Simulation summary

Ga2InScN4 in P1
functional: RPBE
calculated E_gap: 1.81 eV

Ga2TeSe in R3m, sheet, 2 layers
functional: HSE06@PBE
calculated E_gap: 1.60 eV
experimental value: GaTe0.5Se0.5 (alloy, monoclinic, C2/m): band gap = 1.8 eV (nanostructure, photoluminescence)

Cd2STe in P3m1, (11-20) surface, 4.3 Å thin film
functional: DFT (PBEsol)
calculated E_gap: 2.33 eV

Ta2WN3, (10-10) film, about 9 Å thick (on the ordered crystal's own axes)
functional: DFT (PBE)
calculated E_gap: 0.00 eV

In2Sc2YN5 in Immm
functional: DFT (PBEsol)
calculated E_gap: 1.15 eV

CdBaPF in P4/nmm
functional: HSE06@PBE
calculated E_gap: 1.86 eV

InAl2ScO6 in R3
functional: DFT-LDA
calculated E_gap: 3.70 eV

hcp copper, (0001) surface, 10.5 Å thin film
functional: r2SCAN meta-GGA
calculated E_gap: 0.00 eV
experimental value: bulk Cu (phase not stated): band gap = 0 eV (a metal, no gap)

Zn4S2SeTe in Cm
functional: HSE06@PBE
calculated E_gap: 1.79 eV

SnAg3 in Pmmn, (100) surface, 7.1 Å thin film
functional: r2SCAN+D3(BJ)
calculated E_gap: 0.00 eV
experimental value: bulk SnAg3 (Pmmn): band gap = 0 eV (a metal, no gap)

HfPtS2Te2 in Pm, sheet, 1 layer
functional: r2SCAN+rVV10
calculated E_gap: 0.00 eV

chalcopyrite-type zinc tin phosphide, (110) surface, 7.9 Å thin film
functional: DFT-LDA
calculated E_gap: 0.55 eV
experimental value: bulk ZnSnP2 (chalcopyrite, I-42d): band gap = 1.66 eV (at Γ)

nickel trialuminide (NiAl3) in Pnma, (010) surface, 7.4 Å thin film
functional: DFT (PBE)
calculated E_gap: 0.00 eV
experimental value: bulk NiAl3 (Pnma): band gap = 0 eV (metallic, no gap)

FeCoPd2 in Pmmm
functional: DFT (PBE)
calculated E_gap: 0.00 eV

Na2HCl, (11-20) slab, ~7 Å thick ({110} of the parent cubic lattice), outermost Cl replaced by F
functional: DFT-LDA
calculated E_gap: 2.85 eV

lead iodide (PbI2) in P42/mnm
functional: DFT (PBE)
calculated E_gap: 1.88 eV
experimental value: PbI2 (P-3m1): band gap = 2.6 eV (300 K)

HgTe in F-43m, (110) surface, 4.7 Å film
functional: DFT (PBE)
calculated E_gap: 1.29 eV
experimental value: bulk HgTe (F-43m): band gap = 0 eV (a semimetal, at an unstated temperature)

epsilon-indium monoselenide in P-6m2
functional: HSE06@PBE
calculated E_gap: 0.93 eV
experimental value: band gap = 1.31 eV (4 K, near-band-edge photoluminescence peak)

CuAg2Ir7Co2 in Pm
functional: DFT (PBEsol)
calculated E_gap: 0.00 eV

CoMnV2 in P4/mmm, (110) surface, 4.0 Å thin film
functional: DFT (PBEsol)
calculated E_gap: 0.00 eV

zinc silicon nitride (ZnSiN2) in R-3m, (11-20) surface, 8.5 Å thin film
functional: HSE06@PBE
calculated E_gap: 2.50 eV

Zn2CdSSe2 in P1
functional: DFT (PBE)
calculated E_gap: 1.14 eV

Pb2Ti2O5S in Amm2
functional: PW91
calculated E_gap: 1.72 eV

α-cristobalite SiO2 in P43212, (001) surface, 5.2 Å film
functional: HSE06@PBE
calculated E_gap: 5.30 eV
experimental value: bulk SiO2 (quartz, P3121): band gap = 9.0 eV (approximate)